Computed values

Formula	Space group	Case	experimental value	Method	Remark	Cell volume per atom [Å³/atom]
AlW2TaC2	P63/mmc	-	-	DFT-PBEsol	-	12.5
Zn2Ni2SrBaGe4	C222	external pressure of 8 GPa	-	PET-OMAD-S (machine-learned potential)	-	17.3
Cu3CoTi4	I4mm	-	-	SevenNet-l3i5 (machine-learned potential)	-	14.1
ordered Hf0.125Ti0.875S	P-6m2	-	-	PET-MAD-S 1.6 (machine-learned potential)	-	15.2
In5Ga2PSb6	R3m	-2% biaxial strain in the (0001) plane	-	DFT-PBEsol	-	30.6
ZnBr3	C2	-	-	vdW-DF2	doubtful: it relaxed to a cell whose proportions differ from the given one's by over 8%	34.2
Si	C2/m	-	Si (Fd-3m): volume 20.02 Å³/atom (298 K, diffraction)	DFT-r2SCAN	-	20.9
Mn2Fe3Ge	P63/mmc	-	-	PET-OMat-S (machine-learned potential)	-	12.9